Simulation summary

VMoO5 (space group Amm2), on the lattice of NbMoO5 by PBEsol => average DOS within approximately ±0.2 eV of the Fermi level 0.350 states/eV per atom, spin polarisation near the Fermi level 63.04 %, maximum site-projected spin moment 0.649 Bohr magnetons [observed: unstrained VMoO5 (P4/n): ordered moment = 0.41 μB (for V, 2 K, neutron powder diffraction)]
monoclinic LaTi₂SbO₆ (space group Cm, #8), external pressure of 16 GPa by SCAN => average DOS within approximately ±0.2 eV of the Fermi level 0.131 states/eV per atom